DFT results

compound, symmetry, system, experiment, theory, remark, result
TiGeO4, Cmmm, "ε_[001] = +1.5%, uniaxial", -, GGA-PBEsol, without LO-TO splitting, highest-frequency Γ mode without LO–TO splitting 804 cm⁻¹
IrNiIn4, P4/mmm, on the lattice of IrNiSn4, -, GGA-PBEsol, -, lowest zone-centre optic mode frequency (negative when imaginary) 82.67 cm⁻¹
orthorhombic cesium lead bromide, Pnma, "under uniaxial strain of +1.6% in the [010] direction, other dimensions fixed", -, r2SCAN meta-GGA, -, average nearest-neighbor distance 3.127 angstrom; smallest first-neighbour distance of cesium 3.725 angstrom; longest Cs–X distance (X = first-shell neighbor) 3.948 angstrom
barium stannate (BaSnO3), R-3c, -, BaSnO3 (Pm-3m): volume 13.87 Å³/atom (diffraction), r2SCAN meta-GGA, doubtful, V/N 14.1 Å^3/atom
ZnZr2N, C2/m, -, -, r2SCAN meta-GGA, -, density of electronic states g(E) within roughly 0.4 eV on either side of the Fermi level 0.440 states/eV per atom; highest Gamma-point phonon wavenumber of the calculated cell 506.7 cm⁻¹
HfPd2In, Fm-3m, -, -, PET-OMAD-S (machine-learned potential), -, V/N 17.2 Å^3/atom
Al6AgTi, P4/mmm, -, -, HISS, -, density of electronic states g(E) within roughly 0.2 eV on either side of the Fermi level 0.441 states/eV per atom
3R-WS2, R3m, +1.2% biaxial strain in the (0001) plane, unstrained WS2 (R3m): volume 17.74 Å³/atom (diffraction), r2SCAN+D3(BJ), -, V/N 18.3 Å^3/atom
ordered Si0.5Ge0.5, I213, keeping the SiSn lattice, "Si0.5Ge0.5 (alloy, amorphous): optical gap 1.43 eV (film, hydrogenated a-Si,Ge:H, about 50 at.% Ge, magnetron sputtered, Tauc plot)", rev-vdW-DF2, -, computed bandgap 0.00 eV
Ir2RhTa, P4/mmm, -, -, r2SCAN meta-GGA, -, density ρ 18.81 g/cc; average nearest-neighbor distance 2.749 angstrom; a 3.903 angstrom; lattice constant c 3.874 angstrom; mean distance between the iridium site and the 12 closest atoms 2.753 angstrom
Pt2NiGa, P4/mmm, -, -, HSE06 hybrid DFT, "doubtful: the run may have ended in a false, metastable or unconverged electronic or spin state", formation energy -0.64 eV atom⁻¹
corundum-type vanadium sesquioxide, R-3c, -, volume 9.86 Å³/atom (diffraction), SevenNet-0 (machine-learned potential), -, V/N 10.7 Å^3/atom